| formula | symmetry | case | theory | remark | result | experiment |
|---|---|---|---|---|---|---|
| Al2PtCo | P4/mmm | (001) biaxial strain, ε∥ = +2%, ε⊥ = 0 | DFT-r2SCAN | - | density of states within about 0.2 eV of the Fermi level 0.290 states/eV per atom; mean Fermi velocity 7.886 10⁵ m/s; spin polarisation near the Fermi level 18.55 %; largest spin moment on one atom 1.062 μB | - |
| WMoO6 | P4mm | at 3 GPa | PBE0@PBE | - | calculated band gap 2.42 eV | - |
| TiTaGe2Si2 | F222 | - | DFT-PBE | - | volume 15.3 Å³/atom | - |
| GeSi2O6 | C222 | -1.6% uniaxial strain along [100] | DFT-PBE | - | longest distance from Si to its first shell of neighbours 1.627 Å; mean transverse strain 0.558 % | - |
| GaIn4AlS6 | - | isolated sheet | DFT-PBEsol | doubtful | ionization potential 6.09 eV | - |
| sodium metasilicate | Cmc2_1 | ε_biax = +2.4% in the (010) plane | PBEsol+D3 | doubtful | hole mass (harmonic mean over directions) 3.211 m_e | - |
| ordered Y3Sc0.5Ga0.5N4 | C2/m | - | DFT-PBE | - | calculated band gap 0.31 eV | - |
| NbPb2ScO6 | Pmm2 | uniaxial strain ε = -1.6% along [010] | TPSS | - | calculated smallest direct gap 2.416 eV | unstrained NbPb2ScO6 (alloy, Pm-3m): band gap = 3.2 eV (optical absorption edge) |